crystal & space group & case & method & calculated smallest direct gap [eV] & experiment \\
\hline
ε-InSe & - & - & HSE06+D3(BJ) & 1.165 & band gap 1.31 eV (4 K, near-band-edge photoluminescence peak) \\
orthorhombic perovskite YInO$_3$ & - & +0.75% shear strain between [001] and [010] & optB86b-vdW & 2.829 & - \\
Ca5B3O9F & Cm & at 8 GPa & GGA-PBEsol & 4.665 & - \\
Pb3CdS4 & C2/m & - & DFT-LDA & 0.809 & - \\